Simulation summary

Ta3VC4 (space group Pm-3m) by r2SCAN meta-GGA -> bulk modulus 317 GPa
InGa4As4P (space group R3m, No. 160) by r²SCAN+rVV10 -> bulk modulus 74 GPa
La3Sb5O12 (space group I-43m, No. 217) by r2SCAN meta-GGA -> bulk modulus 58 GPa
NiAs-type titanium monoantimonide by r2SCAN meta-GGA -> bulk modulus 94 GPa
CuCdAlTe3 (space group Cm, No. 8) by r2SCAN meta-GGA -> bulk modulus 49 GPa
Hf2NiAl3 (space group R-3m) by r2SCAN meta-GGA -> bulk modulus 140 GPa
CuInW2O8 (space group C2/c, No. 15) by r2SCAN meta-GGA -> bulk modulus 137 GPa
BaS3 (space group P-421m) by r2SCAN meta-GGA -> bulk modulus 38 GPa
MoZnAl2 (space group I-4m2, No. 119) by r2SCAN meta-GGA -> bulk modulus 152 GPa
B1 yttrium nitride by r2SCAN meta-GGA -> bulk modulus 170 GPa
Ba4Te2I3 (space group Immm) by r2SCAN meta-GGA -> bulk modulus 19 GPa
V5Se4 (space group I4/m) by DFT (PBEsol) -> bulk modulus 128 GPa
Pb2Y2O7 (space group Fd-3m, No. 227) by r2SCAN meta-GGA -> bulk modulus 158 GPa
L10 PdAg (space group P4/mmm, No. 123) by r2SCAN meta-GGA -> bulk modulus 140 GPa
CaCu6Ge2 (space group Cmcm) by r2SCAN meta-GGA -> bulk modulus 97 GPa
TaRh4Al5 (space group P4/mmm) by r2SCAN meta-GGA -> bulk modulus 202 GPa
SrZrO3 (space group Pnma) by r2SCAN meta-GGA -> bulk modulus 160 GPa [lab value: bulk modulus 157 GPa (powder, quoted from McKnight et al. and Knight and Bull)]
Ta2Te3 (space group C2/m, No. 12) by r²SCAN+rVV10 -> bulk modulus 43 GPa
InTi4N3 (space group P6_3/mmc, No. 194) by r2SCAN meta-GGA -> bulk modulus 203 GPa
Li3Au3Sn2 (space group R3m) by r2SCAN meta-GGA -> bulk modulus 62 GPa
chalcopyrite cadmium tin phosphide (space group I-42d, No. 122) by r²SCAN+rVV10 -> bulk modulus 68 GPa
ZrRhGe (space group Pnma, No. 62) by r2SCAN meta-GGA -> bulk modulus 178 GPa
Cu4Al (space group P2_13, No. 198) by r2SCAN meta-GGA -> bulk modulus 146 GPa
InGaTe3 (space group Cc, No. 9) by r2SCAN meta-GGA -> bulk modulus 24 GPa
KOCN (space group Ima2) by r2SCAN meta-GGA -> bulk modulus 25 GPa
Mo2NiP (space group C2/m, No. 12) by r2SCAN meta-GGA -> bulk modulus 264 GPa
pyrite-type magnesium peroxide by r2SCAN meta-GGA -> bulk modulus 143 GPa
rock-salt lanthanum monotelluride (space group Fm-3m, No. 225) by r2SCAN meta-GGA -> bulk modulus 58 GPa [lab value: bulk modulus 55 GPa]
La3InTe2 (space group Immm, No. 71) by r²SCAN+rVV10 -> bulk modulus 54 GPa
ZrNiGe (space group Pnma, No. 62) by r2SCAN meta-GGA -> bulk modulus 163 GPa
CuGa3As2Se2 (space group P-4m2) by r2SCAN meta-GGA -> bulk modulus 71 GPa
ZrTi2Sb (space group P4_2/mmc, No. 131) by r2SCAN meta-GGA -> bulk modulus 109 GPa